First-principles data

Calculations on NdSeS (space group Immm) with HSE06 (remark: 4f levels left out) yield a calculated minimum direct band gap of 1.91 eV.
Calculations on Cs$_2$K$_2$RhO$_4$ (space group C2/m, no. 12) with r2SCAN yield a calculated minimum direct band gap of 1.26 eV.
Calculations on MnFeSiO4 (space group Imma) with r²SCAN+U yield a calculated minimum direct band gap of 3.11 eV.
Calculations on CrOF (space group P4$_2$/m, no. 84) with r²SCAN+U yield a calculated minimum direct band gap of 1.77 eV.
Calculations on BaLuCuSe$_3$ (space group Cmcm, no. 63) with HSEsol yield a calculated minimum direct band gap of 1.99 eV, a calculated density of 6.94 g/cm³ and an energy relative to competing phases of -54 meV/atom.
Calculations on tristrontium dibismuthide (space group P$\bar{3}$m1, no. 164) with r²SCAN+rVV10 yield a calculated minimum direct band gap of 0.63 eV.
With HSE06, we obtain for rock-salt lithium chloride (space group Fm$\bar{3}$m, no. 225) a calculated minimum direct band gap of 7.78 eV, a calculated density of 2.11 g/cm³ and an energy relative to competing phases of 23 meV/atom. In experiments on it, the band gap is 9.4 eV and the density is 2.1 g/cm³ (given as relative density).
With HSE06, we obtain for scandium arsenate (space group Cmcm, no. 63) a calculated minimum direct band gap of 6.06 eV.